Crystal & Space group & Functional & Remark & Result & expt. \\
\hline
USbSe & P4/nmm & PBEsol+SOC & - & net spin moment 0.68 μ_B/atom & saturation moment per atom 0.56 μB (5 K, spontaneous moment from easy-axis magnetisation) \\
WSn2S4Se2 & P3m1 & HSE06+D3(BJ) & doubtful: the gap is so narrow that the bands may be crossed or inverted & calculated smallest valence-to-conduction band gap at the same k-point 1.056 eV & - \\